* AgBiP2Se6 [R3]: optB86b-vdW computed least direct gap 1.36 eV; vs experimental value: AgBiP2Se6 (R-3): smallest direct gap 1.67 eV (20 K, micro-thermoreflectance)
* NbO6TlW [Ima2]: an optimally tuned hybrid with spin-orbit coupling computed band gap 4.72 eV